Simulation summary

orthorhombic Ga3AlPSb3 (space group Amm2, orthorhombic), substitutional selenium impurity at the antimony site (next to 4 Ga), 1/12 substitution by rVV10 -> calculated electronic gap between occupied and empty levels 0.000 eV
orthorhombic Ba2In2O5 (space group Pmm2, orthorhombic), neutral interstitial hydrogen atom, 36-site supercell by DD-RSH-CAM -> calculated electronic gap between occupied and empty levels 1.423 eV, net spin magnetization integrated over the cell 1 μB, largest single-site spin moment (m_max) 0.177 μB
Hg7Se2Te5 (space group Cm), neutral Se vacancy (site 1 of 2), 42-atom cell by DFT (PBEsol) -> calculated electronic gap between occupied and empty levels 0.000 eV
trigonal SbTe (space group P-3m1, trigonal), substitutional manganese impurity at the antimony site (site 1 of 3), 1/18 substitution by DFT-LDA (remark: doubtful: the moment doesn't fit the electron count, so bands are partly filled on this k-mesh) -> calculated electronic gap between occupied and empty levels 0.000 eV
trigonal Ba5Nb4O15 (space group P-3m1, trigonal), substitutional rhenium impurity at the niobium site (6-fold site), 1/4 substitution by DFT (r2SCAN) -> calculated electronic gap between occupied and empty levels 0.000 eV
monoclinic In4Ga3P2As5 (space group Cm, monoclinic), substitutional germanium impurity at the phosphorus site (site 2 of 2), 1/6 substitution by DFT (r2SCAN) -> calculated electronic gap between occupied and empty levels 0.000 eV
21R-SiC (space group R3m), Mg substituting for Si (site 3 of 7), 14.3% Mg by r2SCAN+rVV10 -> calculated electronic gap between occupied and empty levels 0.000 eV
cubic ZrV2O7 (space group Pa-3, cubic), substitutional bromine impurity at the oxygen site (next to 1 V), 1/28 substitution by MS1 -> calculated electronic gap between occupied and empty levels 0.874 eV
Cu2HgSiS4 (space group Pmn21), As substituting for Hg, 1 in 4 by DFT-LDA -> calculated electronic gap between occupied and empty levels 0.160 eV
rhombohedral Cs3TeO3F3 (space group R3, rhombohedral), substitutional sulfur impurity at the oxygen site, 1/9 substitution by DFT (PBEsol) -> calculated electronic gap between occupied and empty levels 2.076 eV
orthorhombic Si13C (space group Imm2, orthorhombic), neutral silicon vacancy (site 1 of 7), 28-site supercell by DFT (r2SCAN) -> calculated electronic gap between occupied and empty levels 0.000 eV
orthorhombic In6P2As3Sb (space group Pmm2, orthorhombic), substitutional germanium impurity at the arsenic site (site 1 of 2), 1/6 substitution by hybrid DFT (HSE06) -> calculated electronic gap between occupied and empty levels 0.000 eV
rhombohedral CdHg6Te7 (space group R3m, rhombohedral), neutral native mercury interstitial, 42-site supercell by DFT (PBEsol) -> calculated electronic gap between occupied and empty levels 0.000 eV
MgMnTeO6 (space group P312), neutral Te interstitial, 27-atom cell by optB88-vdW (remark: not the ground state) -> calculated electronic gap between occupied and empty levels 0.127 eV
orthorhombic NaCuTiS3 (space group Pnma, orthorhombic), substitutional platinum impurity at the copper site, 1/8 substitution by r2SCAN+rVV10 -> calculated electronic gap between occupied and empty levels 0.000 eV
La3CuO6 (space group Cmc21), neutral O vacancy (site 4 of 4), 40-atom cell by revPBE0 -> calculated electronic gap between occupied and empty levels 2.720 eV, net spin magnetization integrated over the cell 6 μB, largest single-site spin moment (m_max) 0.955 μB
Ba2LaRuO6 (space group P-1), Si substituting for Ru, 1 in 4 by DFT (PBEsol) (remark: not the ground state) -> calculated electronic gap between occupied and empty levels 0.000 eV
trigonal Cd5HgSe4Te2 (space group P3m1, trigonal), neutral interstitial oxygen atom, 36-site supercell by hybrid DFT (HSE06) -> calculated electronic gap between occupied and empty levels 0.198 eV
trigonal Ba5Ta4O15 (space group P-3m1, trigonal), substitutional iridium impurity at the tantalum site (3-fold site), 1/4 substitution by hybrid DFT (HSE06) -> calculated electronic gap between occupied and empty levels 1.198 eV, net spin magnetization integrated over the cell 2 μB
beta-InSe (space group P63/mmc), Sn substituting for Se, 1 in 16 by rev-vdW-DF2 -> calculated electronic gap between occupied and empty levels 0.000 eV
MnFe2Al (space group I4/mmm), Ge substituting for Al, 1 in 8 by EV93 -> calculated electronic gap between occupied and empty levels 0.000 eV
triclinic Cu3Nb2O8 (space group P-1, triclinic) by hybrid DFT (HSE06) (remark: not the ground state) -> calculated electronic gap between occupied and empty levels 2.928 eV, largest single-site spin moment (m_max) 0.761 μB [measured: ordered moment = 0.89 μB (for Cu, the larger of two copper sites' moments, at 1.6 K, by neutron diffraction, on a powder)]
Ta3Nb3AsP5 (space group P1), Ti substituting for Ta (next to 4 As and 2 P), 1 in 12 by hybrid DFT (HSE06) -> calculated electronic gap between occupied and empty levels 0.000 eV
B-Nb2O5 (space group C2/c, monoclinic), substitutional yttrium impurity at the niobium site, doped with 25% yttrium by DSH -> calculated electronic gap between occupied and empty levels 3.184 eV, net spin magnetization integrated over the cell 2 μB, largest single-site spin moment (m_max) 0.891 μB